Simulation summary

We ran HSE03 on In2AlN3 [R3, #146] and found that its theoretical smallest direct gap is 1.394 eV. We ran DFT-LDA on corundum-type chromium sesquioxide and found that its volume is 9 Å³ per atom. As measured, Cr2O3 (R-3c) has a volume of 9.64 Å³/atom (diffraction). We ran DFT (PBE) on α-tungstia [P4/nmm, #129] (-3% biaxial strain parallel to (110)) and found that its lattice constant a is 5.274 Å, its lattice constant c is 3.878 Å, its density is 7.143 g/cm³, its mean distance to the nearest neighbour is 1.818 Å and its longest distance from W to its first shell of neighbours is 1.915 Å. In experiments on unstrained WO3 (monoclinic, P21/c), the density is 7.2 g/cm³. In experiments on unstrained WO3 (tetragonal, P4/nmm), a = 5.25, c = 3.915 Å (above 700 °C). When ordered W0.5Mo0.5N [Cc, #9] is calculated with DFT (PBEsol), the volume is 10 Å³ per atom. We ran GLLB-SC on InAl5Sb6 [P31m, #157] (+2.4% biaxial strain parallel to (10-10), zero out-of-plane strain) and found that its theoretical band gap is 1.3 eV. We ran PW91 on ZrSn2SiO8 [P3m1, #156] (remark: doubtful: it includes the strain energy of another functional's geometry) and found that its formation energy is -1.9 eV per atom. We ran DFT (PBEsol) on low quartz (silicon(IV) oxide) (remark: without LO-TO splitting) and found that its highest zone-center phonon frequency is 1140 cm⁻¹. Experimentally, SiO2 (P3121) has a highest zone-centre phonon of 1157 cm⁻¹ (1.5 K, infrared reflectivity fit). We ran PET-OMAD-S (machine-learned potential) on TaWC [P3m1, #156] and found that its volume is 13 Å³ per atom. When boron nitride [Fmm2, #42] is calculated with r²SCAN+rVV10, the theoretical band gap is 3.9 eV. When BN (phase not stated) is measured, the band gap is 5.9 eV (298 K). We ran DFT (PBEsol) on L12 FePd3 [Pm-3m] (+2.4% biaxial strain in the (110) plane, other dimensions held) and found that its net magnetic moment is 1.1 μB per atom. Experimentally, unstrained FePd3 (Cu3Au type, Pm-3m) has a saturation moment per atom of 1.09 μB (0 K, ordered state). When ordered Hf0.25Ti0.75Si [P2_1/m, #11] is calculated with PET-OMAD-S (machine-learned potential), the formation energy is -0.9 eV per atom. When TiNb2TaC4 [P2/m, #10] is calculated with DFT (r2SCAN), the shortest distance from Ta to its first shell of neighbours is 2.210 Å and the longest distance from Ta to its first shell of neighbours is 2.214 Å. When ordered Mg0.5Zn0.5O [Pmc2_1, #26] (+3% shear, axes [001] and [100]) is calculated with PET-MAD-S 1.6 (machine-learned potential), the energy relative to the unstrained cell is 1.615 meV/atom and the shear stress is 1.409 GPa. When mercury monochloride [I4/mmm, #139] (-2% biaxial strain parallel to (100)) is calculated with r²SCAN+D3(BJ), the mean electron effective mass is 0.50 electron masses. We ran rSCAN on w-aluminium nitride (+2.4% biaxial strain parallel to (11-20)) and found that its volume is 11 Å³ per atom. As measured, unstrained AlN (P63mc) has a volume of 10.43 Å³/atom (diffraction). We ran PBEsol+D3 on Na2Bi2S3Te [Cm, #8] (+1.6% axial strain in the [100] direction) and found that its hole mass (harmonic mean over directions) is 0.712 m_e.